DFT results

## AlNi (P4/mmm), on the lattice of AlCu
GGA-PBEsol results
c13: 94.69 GPa
c33: 115.1 GPa
c44: 87.16 GPa
maximum local spin moment: 0.000 μB
Hill-averaged Poisson ratio: 0.288
longitudinal wave speed cL in a polycrystal: 5.718 km/s
observed: unstrained AlNi (Pm-3m): Poisson's ratio = 0.313 (polycrystal, 295 K)

## TiCo₂NiSi₂ (Pmn2₁)
SevenNet-l3i5 (machine-learned potential) results
heat of formation: -0.7 eV atom⁻¹